First-principles data

formula	space group	system	theory	result	measured
NiAs-type NbS	P63/mmc	+2% biaxial strain in the (0001) plane	r²SCAN	density of states within about 0.2 eV of the Fermi level 0.654 states/eV per atom; mean Fermi velocity 5.358 10⁵ m/s; energy relative to the unstrained cell 9.831 meV/atom; mean in-plane stress, positive in tension 5.424 GPa	-
GeSi<sub>2</sub>O<sub>6</sub>	C222	-	HSE	calculated smallest direct gap 6.610 eV	-
SnS	Pnma	same cell size and shape as SnSe	rVV10	bulk modulus 14 GPa	SnS (Pnma): bulk modulus 36.6 GPa (synchrotron powder XRD under pressure)
RbCuNiF6	C2/c	-	PBE+U	magnetic moment 0.00 μB per atom	-
AlN	Fm-3m	-1% biaxial strain in the (001) plane	MEAM (force field)	volume 8.5 Å³ per atom	unstrained AlN (P63mc): volume 10.43 Å³/atom (diffraction)
K<sub>2</sub>NaAlF<sub>6</sub>	Fm-3m	-	WC	calculated smallest direct gap 7.111 eV	-
27R-SiC	R3m	-	PET-OMat-S (machine-learned potential)	volume 10.5 Å³ per atom	volume 10.34 Å³/atom (27-layer polytype, diffraction)
GdNi<sub>4</sub>C	P6/mmm	-	PBE+U	magnetic moment 1.17 μB per atom	-